DFT results

LaAuCuGa2 (P4/nmm), -0.5% biaxial strain in the (001) plane
functional: r2SCAN
V/N: 19.3 A^3/atom

Cs₂TlAlCl₆ (Fm-3m)
functional: HSE06
V/N: 31.9 A^3/atom

Cu₅SnSi (P4/mmm)
functional: r2SCAN
V/N: 13.9 A^3/atom

Hf2WC2N (Imm2)
functional: r²SCAN+SOC
V/N: 11.5 A^3/atom

Cu₂CdSnS₄ (P1)
functional: r2SCAN
V/N: 21.4 A^3/atom

FePt₃ (P4/mmm)
functional: PET-OMat-S (machine-learned potential)
remark: not the ground state
V/N: 14.3 A^3/atom
experiment: FePt3 (Pm-3m): volume = 14.42 Å³/atom (diffraction)

Ba3Ge2Si2 (Immm), +1.5% biaxial strain in the (001) plane
functional: r2SCAN
V/N: 30.0 A^3/atom

MgSn₃PbSe₅ (Cm)
functional: PBEsol
V/N: 25.8 A^3/atom

Li₂HfS₂Se (C2/m)
functional: PBEsol
V/N: 20.5 A^3/atom

Lu5Se4P (I4/mmm)
functional: r2SCAN
V/N: 21.9 A^3/atom

A15 Ta₃Au
functional: PET-OMat-S (machine-learned potential)
V/N: 17.9 A^3/atom
experiment: volume = 17.78 Å³/atom (diffraction)

InGaSb₂ (P4/mmm), uniaxial strain ∥ [110]: +1%
functional: PET-OMat-S (machine-learned potential)
V/N: 26.9 A^3/atom

Hf₂FeSi (Amm2)
functional: PBEsol
V/N: 16.2 A^3/atom

LaGe (P6₃/mmc), starting from the NiAs-type structure
functional: PET-MAD-S 1.6 (machine-learned potential)
V/N: 31.3 A^3/atom
experiment: LaGe (Cmcm): volume = 26.46 Å³/atom (diffraction)

Mg2Y3Sn (P-3m1), +2.4% biaxial strain in the (0001) plane
functional: SevenNet-0 (machine-learned potential)
V/N: 28.0 A^3/atom

Sr₂MnReO₆ (Fm-3m)
functional: PBEsol
remark: doubtful
V/N: 11.8 A^3/atom